Calculated properties

## Li4PdCdIn2 (R3m), neutral Cd-on-Li antisite (site 2 of 4), 32-atom cell
AM05 results
mean density of states in a window of roughly ±0.4 eV centred on E_F: 0.319 states/eV per atom

## Cs₂FI (100) (P4/mbm), 4.4 Å film
vdW-DF-C09 results
remark: doubtful
calculated E_g: 3.3 eV

## Ga₃Te₂Se, two-dimensional structure
PET-OMat-S (machine-learned potential) results
alloy formation energy referenced to the corresponding GaTe and GaSe sheets: 8.358 meV/atom

## Si3CSn2 (Imm2), (100) surface, 11.2 Å film
AM05 results
remark: doubtful: so small a gap may close between the k-points
calculated E_g: 0.1 eV

## Mo₃ReS₈ (Pmm2)
GFN1-xTB (tight binding) results
remark: doubtful: it relaxed to a cell whose proportions differ from the given one's by over 8%
mean density of states in a window of roughly ±0.4 eV centred on E_F: 0.230 states/eV per atom

## H₄FeMnO₄ (P2/m), two-dimensional structure, 1 layer
HSE results
remark: not the ground state
ionization energy: 2.8 eV

## diamond-cubic Ge (Fd3̄m)
GGA-PBE results
average volume per atom: 24 Å3/atom
measured: volume = 22.63 Å³/atom (diffraction)

## MgCdZnHgTe₄ (Aem2)
PET-MAD-S 1.6 (machine-learned potential) results
transverse sound velocity v_t of the polycrystalline aggregate: 1.664 km/s
Debye temperature from elastic wave velocities: 173.0 K

## GeSiS₄ (I4̄), S-site P, 1 in 20
DFT-LDA results
remark: doubtful: it includes the strain energy of another functional's geometry
ΔE_sub: 2.1 eV

## HfZrS4 (P21/c), (010) surface, 9.4 Å film
HSE06@PBE results
calculated E_g: 1.8 eV

## Ga₅P₂As₃ (100) (Imm2), 3.9 Å film
r²SCAN results
remark: doubtful: the k-points may have missed a band edge, or a crossing of bands
conduction band minimum below the vacuum level: 3.6 eV

## K₂Na₃Cl₅ (I4/mmm)
PET-OMAD-S (machine-learned potential) results
formation enthalpy: -1.9 eV/atom

## SiGe (R-3m), Bi substituting for Ge, 1 in 14
DFT-LDA results
calculated largest energy gap near the Fermi level: 0.204 eV
calculated energy gap between occupied and unoccupied states: 0.000 eV
measured: Si0.5Ge0.5 (alloy, amorphous): optical gap = 1.45 eV (film, hydrogenated a-Si,Ge:H, about 50 at.% Ge, glow discharge, Tauc plot)

## 1T-RhTe₂ (101̄0), 13.5 Å film
GGA-PBEsol results
remark: doubtful
mean density of states in a window of roughly ±0.2 eV centred on E_F: 0.562 states/eV per atom

## Pb2ZrTiO6 (P4mm), N substituting for O (next to 1 Zr), 1 in 24
r2SCAN0 results
remark: doubtful
net spin magnetic moment per cell: 1 μ_B

## Sr₂ZrTiO₆ (100) (I4/m), 11.4 Å film
GGA-PBE results
conduction band minimum below the vacuum level: 3.1 eV